First-principles data

NaCuZrS3 (Cmcm) | DFT-HSE06 | computed band-gap energy 1.40 eV [measured: band gap 1.4 eV (powder, diffuse reflectance)]
UPd2Ge2 (I4/mmm, #139) | DFT-r2SCAN | computed band-gap energy 0.00 eV
Lu3Zn2Ga3WO14 (P321, #150) | DFT-r2SCAN | computed band-gap energy 1.68 eV
arsenic(III) sulfide (R3c, #161) | DFT-HSE06 | computed band-gap energy 1.83 eV [measured: As2S3 (amorphous): optical gap 2.34 eV (optical absorption)]
Cs3Au3SbP (R3m, #160) | DFT-HSE06 | computed band-gap energy 1.83 eV
Pd5AlI2 (I4/mmm, #139) | DFT-PBE | computed band-gap energy 0.00 eV
Li4SiS4 (P42/nmc) | DFT-PBEsol | computed band-gap energy 3.68 eV
Be2BCN (P6_3/mmc, #194) | DD-r²SCANH | computed band-gap energy 2.55 eV
MgTeO4 (P21/c) | DFT-HSE06 | computed band-gap energy 3.30 eV
PbSbF5 (Amm2, #38) | PBE0 | computed band-gap energy 6.45 eV
Ac6NiI10 (P-1, #2) | DFT-HSE06 | computed band-gap energy 0.41 eV
barium hydroxide (Imm2, #44) | r²SCAN+rVV10 | computed band-gap energy 4.03 eV
CdBr2 (P63mc) | r²SCAN+rVV10 | computed band-gap energy 3.45 eV [measured: CdBr2 (R-3m): band gap 4.47 eV]
LaY2C6 (C2/m) | DFT-r2SCAN | computed band-gap energy 0.00 eV
FeAl3O6 (R-3c) | r²SCAN+U | computed band-gap energy 2.58 eV
CuCrCl3 (R-3c, #167) | DFT-PBE | computed band-gap energy 0.00 eV
Tl2CO3 (R32) | DFT-HSE06 | computed band-gap energy 3.52 eV
TlCuZn2Te4 (I-42m, #121) | DFT-HSE06 | computed band-gap energy 0.79 eV
B2 potassium chloride | DFT-HSE06 | computed band-gap energy 6.37 eV [measured: KCl (Fm-3m): band gap 8.5 eV]
K3ZnPH2 (Imm2, #44) | r²SCANh | computed band-gap energy 1.23 eV
Cs2CuP (Cmcm, #63) | DFT-HSE06 | computed band-gap energy 1.63 eV
ZrSnO4 (P2/c) | r²SCAN+rVV10 | computed band-gap energy 4.17 eV
Bi2MnO4 (P2_1, #4) | DFT-HSE06 | computed band-gap energy 2.38 eV
Th3Ni3Bi4 (I-43d, #220), no spin | DFT-PBE | computed band-gap energy 0.69 eV
Ca2ZnAl2N4 (P63/mmc) | DFT-HSE06 | computed band-gap energy 1.96 eV
K2NaGaH6 (Fm-3m, #225) | r²SCANh | computed band-gap energy 2.10 eV
barium metatantalate (Pbam, #55) | G0W0 with spin-orbit coupling | computed band-gap energy 4.77 eV [measured: BaTa2O6 (orthorhombic): band gap 4.1 eV]
KAuH2 (I4/mcm, #140) | an optimally tuned hybrid with spin-orbit coupling | computed band-gap energy 1.64 eV
HfMoO4(TeO3) (P3m1, #156) | DFT-HSE06 | computed band-gap energy 4.91 eV
PtBrCl (Cm, #8) | DFT-HSE06 | computed band-gap energy 2.26 eV
CeFeO3 (Pnma, #62) | DFT-r2SCAN | computed band-gap energy 0.35 eV
ThFe2Si2 (I4/mmm, #139) | DFT-PBE | computed band-gap energy 0.00 eV